| Compound | Space group | Functional | Remark | Result | measured |
|---|---|---|---|---|---|
| CrIn3O6 | Ia-3, no. 206 | r²SCAN | - | maximum magnetic moment on an individual atom 2.49 μ_B; μ_0M_s 0.00 T; energy gain of the FM state over the most stable alternative spin configuration -3 meV per magnetic atom | - |
| RuTiAs | Ima2, no. 46 | r²SCAN | the magnetic order is undecided | maximum magnetic moment on an individual atom 0.49 μ_B; μ_0M_s 0.08 T; magnitude of the spin polarisation P at the Fermi energy 0.00 %; energy gain of the FM state over the most stable alternative spin configuration 0.0 meV per magnetic atom | - |
| V2TiO4 | Fd-3m, no. 227 | r2SCAN+U+rVV10 | - | maximum magnetic moment on an individual atom 2.12 μ_B; μ_0M_s 0.00 T; energy gain of the FM state over the most stable alternative spin configuration -218 meV per magnetic atom | - |
| Mn4OF6 | P42/nmc | r2SCAN+U | - | maximum magnetic moment on an individual atom 4.18 μ_B; μ_0M_s 0.00 T; energy gain of the FM state over the most stable alternative spin configuration -25 meV per magnetic atom | - |
| double perovskite RuLa2LiO6 | - | r²SCAN | - | maximum magnetic moment on an individual atom 1.55 μ_B; μ_0M_s 0.00 T; energy gain of the FM state over the most stable alternative spin configuration -16 meV per magnetic atom | ordered moment 2.2 μB (powder, for Ru, neutron diffraction) |
| NiAs-type MnSb | P63/mmc | r²SCAN | - | maximum magnetic moment on an individual atom 3.88 μ_B; μ_0M_s 1.00 T; magnitude of the spin polarisation P at the Fermi energy 4 %; energy gain of the FM state over the most stable alternative spin configuration 79.8 meV per magnetic atom | ordered moment 3.3 μB (powder, for Mn, 293 K, form factor extrapolated to H = 0, neutron diffraction), saturation magnetisation 0.892 T (298 K) |
| ScYSi | I4/mmm, no. 139 | r²SCAN | - | maximum magnetic moment on an individual atom 0.22 μ_B; μ_0M_s 0.14 T; magnitude of the spin polarisation P at the Fermi energy 44 %; energy gain of the FM state over the most stable alternative spin configuration 10 meV per magnetic atom | - |
| AlSc3NiS7 | P6_3, no. 173 | r²SCAN | - | maximum magnetic moment on an individual atom 1.38 μ_B; μ_0M_s 0.00 T; energy gain of the FM state over the most stable alternative spin configuration -50 meV per magnetic atom | - |
| Ti3Ba3O8 | C2/m, no. 12 | r²SCAN | the magnetic order is undecided | maximum magnetic moment on an individual atom 0.41 μ_B; μ_0M_s 0.12 T; magnitude of the spin polarisation P at the Fermi energy 95 %; energy gain of the FM state over the most stable alternative spin configuration 3 meV per magnetic atom | - |
| V2GaO5 | P-1, no. 2 | r2SCAN+U | - | maximum magnetic moment on an individual atom 1.51 μ_B; μ_0M_s 0.00 T; energy gain of the FM state over the most stable alternative spin configuration -6 meV per magnetic atom | - |
| Mn5B6 | Cmmm, no. 65 | revTPSS | the magnetic order is undecided | maximum magnetic moment on an individual atom 1.74 μ_B; μ_0M_s 0.00 T; magnitude of the spin polarisation P at the Fermi energy 0.00 %; energy gain of the FM state over the most stable alternative spin configuration -4 meV per magnetic atom | - |
| AlNi6Mn | Fm-3m, no. 225 | r²SCAN | - | maximum magnetic moment on an individual atom 3.48 μ_B; μ_0M_s 0.83 T; magnitude of the spin polarisation P at the Fermi energy 21 %; energy gain of the FM state over the most stable alternative spin configuration 51 meV per magnetic atom | AlNi6Mn (alloy, Pm-3m): saturation moment per atom 0.4662 μB (vibrating sample magnetometer down to 4.2 K) |
| MnCu4S4 | I-42m, no. 121 | r²SCAN | - | maximum magnetic moment on an individual atom 3.44 μ_B; μ_0M_s 0.23 T; magnitude of the spin polarisation P at the Fermi energy 100 %; energy gain of the FM state over the most stable alternative spin configuration 37 meV per magnetic atom | - |
| NbCa2O4 | Pbam, no. 55 | r2SCANh | - | maximum magnetic moment on an individual atom 0.43 μ_B; μ_0M_s 0.00 T; energy gain of the FM state over the most stable alternative spin configuration -20 meV per magnetic atom | - |
| Fe6GeB2 | C2/m, no. 12 | r²SCAN | - | maximum magnetic moment on an individual atom 2.77 μ_B; μ_0M_s 1.80 T; magnitude of the spin polarisation P at the Fermi energy 24 %; energy gain of the FM state over the most stable alternative spin configuration 17 meV per magnetic atom | - |
| MnV2Si6 | C222, no. 21 | r²SCAN | the magnetic order is undecided | maximum magnetic moment on an individual atom 1.19 μ_B; μ_0M_s 0.10 T; magnitude of the spin polarisation P at the Fermi energy 83 %; energy gain of the FM state over the most stable alternative spin configuration 20.6 meV per magnetic atom | - |
| Ru2AlO6 | P321, no. 150 | r²SCAN | the magnetic order is undecided | maximum magnetic moment on an individual atom 1.23 μ_B; μ_0M_s 0.00 T; magnitude of the spin polarisation P at the Fermi energy 0.00 %; energy gain of the FM state over the most stable alternative spin configuration -123 meV per magnetic atom | - |
| Sr2NiRh | R3m | r²SCAN | the magnetic order is undecided | maximum magnetic moment on an individual atom 0.18 μ_B; μ_0M_s 0.00 T; magnitude of the spin polarisation P at the Fermi energy 0.00 %; energy gain of the FM state over the most stable alternative spin configuration 0.0 meV per magnetic atom | - |
| GaCo2La | Pmma, no. 51 | GGA-PBEsol | the magnetic order is undecided | maximum magnetic moment on an individual atom 0.91 μ_B; μ_0M_s 0.24 T; magnitude of the spin polarisation P at the Fermi energy 49 %; energy gain of the FM state over the most stable alternative spin configuration 2 meV per magnetic atom | - |
| Rh3Mn | Pm-3m, no. 221 | revTPSS | - | maximum magnetic moment on an individual atom 3.13 μ_B; μ_0M_s 0.00 T; magnitude of the spin polarisation P at the Fermi energy 0.00 %; energy gain of the FM state over the most stable alternative spin configuration -26 meV per magnetic atom | - |
| Ga3Co2Ti3 | P-62m, no. 189 | r²SCAN | - | maximum magnetic moment on an individual atom 0.93 μ_B; μ_0M_s 0.00 T; magnitude of the spin polarisation P at the Fermi energy 0.00 %; energy gain of the FM state over the most stable alternative spin configuration -33 meV per magnetic atom | - |
| Ni8Fe | I4/mmm, no. 139 | r²SCAN | - | maximum magnetic moment on an individual atom 3.11 μ_B; μ_0M_s 1.05 T; magnitude of the spin polarisation P at the Fermi energy 58 %; energy gain of the FM state over the most stable alternative spin configuration 57 meV per magnetic atom | - |
| CoTiSi | P-62m, no. 189 | r²SCAN | - | maximum magnetic moment on an individual atom 0.92 μ_B; μ_0M_s 0.00 T; magnitude of the spin polarisation P at the Fermi energy 0.00 %; energy gain of the FM state over the most stable alternative spin configuration -30 meV per magnetic atom | - |
| 2H-NbS2 | - | r²SCAN | - | maximum magnetic moment on an individual atom 0.44 μ_B; μ_0M_s 0.00 T; energy gain of the FM state over the most stable alternative spin configuration -6.2 meV per magnetic atom | - |
| ScLaSi | I4/mmm, no. 139 | r²SCAN | - | maximum magnetic moment on an individual atom 0.25 μ_B; μ_0M_s 0.15 T; magnitude of the spin polarisation P at the Fermi energy 60 %; energy gain of the FM state over the most stable alternative spin configuration 6 meV per magnetic atom | - |
| AuGdTe2 | P-42_1m, no. 113 | r²SCAN | the magnetic order is undecided | maximum magnetic moment on an individual atom 7.02 μ_B; μ_0M_s 0.00 T; energy gain of the FM state over the most stable alternative spin configuration -1 meV per magnetic atom | - |
| IrFe3 | P-6m2, no. 187 | r²SCAN | - | maximum magnetic moment on an individual atom 3.08 μ_B; μ_0M_s 0.00 T; magnitude of the spin polarisation P at the Fermi energy 0.00 %; energy gain of the FM state over the most stable alternative spin configuration -77 meV per magnetic atom | - |
| IrFe4 | I4/m, no. 87 | r²SCAN | - | maximum magnetic moment on an individual atom 2.94 μ_B; μ_0M_s 2.25 T; magnitude of the spin polarisation P at the Fermi energy 18 %; energy gain of the FM state over the most stable alternative spin configuration 115 meV per magnetic atom | - |
| Cu2MoO5 | C2/m | r2SCAN+U | the magnetic order is undecided | maximum magnetic moment on an individual atom 0.70 μ_B; μ_0M_s 0.11 T; energy gain of the FM state over the most stable alternative spin configuration -6 meV per magnetic atom | - |
| Ti2Si2O7 | C2/m, no. 12 | r²SCAN | - | maximum magnetic moment on an individual atom 0.69 μ_B; μ_0M_s 0.00 T; energy gain of the FM state over the most stable alternative spin configuration -2 meV per magnetic atom | - |
| Co2Lu2I | P6_3/mmc, no. 194 | r²SCAN | - | maximum magnetic moment on an individual atom 1.63 μ_B; μ_0M_s 0.30 T; magnitude of the spin polarisation P at the Fermi energy 21 %; energy gain of the FM state over the most stable alternative spin configuration 7 meV per magnetic atom | - |
| ZnPdGd | P-62m, no. 189 | r²SCAN | the magnetic order is undecided | maximum magnetic moment on an individual atom 7.12 μ_B; μ_0M_s 0.00 T; magnitude of the spin polarisation P at the Fermi energy 0.00 %; energy gain of the FM state over the most stable alternative spin configuration -1 meV per magnetic atom | - |